Calculated properties

1. hexagonal MoS4Ti (space group P-6m2, no. 187), uniaxial strain ε = +1.5% along [1-100]: PBE+D3(BJ) E_strain 1.914 meV/atom, uniaxial stress (tension positive) 2.518 GPa
2. rhombohedral AgCl2Na (space group R3m, no. 160): WC (remark: without LO-TO splitting) highest-frequency Γ mode without LO–TO splitting 219 1/cm
3. NaScSTe (space group R3m), R3m order with 50% unlike pairs: GGA-PBE total energy minus that of the R3m configuration in which 33% of pairs are unlike 16.34 meV/atom
4. monoclinic ordered In0.5Ga1.5O3 (space group Cm, no. 8), uniaxial strain ε = -1% along [100]: GFN1-xTB (tight binding) average volume per atom 11.8 Å³/atom
5. tetragonal MoTe4Ti (space group P4/mmm, no. 123): vdW-DF-cx D(E) averaged from about 0.2 eV below to about 0.2 eV above EF 1.172 states/eV per atom, spin polarisation of the electronic states near the Fermi level -1.39 %, maximum site-projected spin moment 1.207 Bohr magnetons
6. Sm2FeAl6P4 (space group R-3m): GGA-PBE unit-cell parameter a 4.081 Å, unit cell dimension c 50.51 Å
7. monoclinic Cd2GaInO8Sc2 (space group C2/m, no. 12), (010) in-plane biaxial strain of -3%: rev-vdW-DF2 electron band mass 0.25 m0
8. monoclinic Ga2InO6Sc (space group Cm, no. 8), (001) in-plane biaxial strain of +2%: SevenNet-0+D3(BJ) (machine-learned potential) E_strain 5.853 meV/atom, mean in-plane stress σ∥ (positive = tensile) 3.908 GPa
9. tetragonal ordered Mg0.2Zn0.8O (space group I-4m2, no. 119), uniaxial strain ε = -2.25% along [001]: HSEsol calculated bandgap 2.69 eV [measured: Mg0.2Zn0.8O (wurtzite, P63mc): band gap = 3.58 eV (film, 300 K, UV-Vis transmittance and reflectance)]
10. tetragonal NbRu: GGA-PBE average volume per atom 16.1 Å³/atom [measured: volume = 15.21 Å³/atom (diffraction)]
11. cubic CoCuInPd (space group F-43m, no. 216): GGA-PBE D(E) averaged from about 0.2 eV below to about 0.2 eV above EF 1.179 states/eV per atom, ⟨vF⟩ 2.631 10⁵ m/s, spin polarisation of the electronic states near the Fermi level -65.24 %, maximum site-projected spin moment 1.036 Bohr magnetons
12. tetragonal CoFe2Ni (space group P4/mmm, no. 123), (001) in-plane biaxial strain of -0.5%: GGA-PBE average volume per atom 11.5 Å³/atom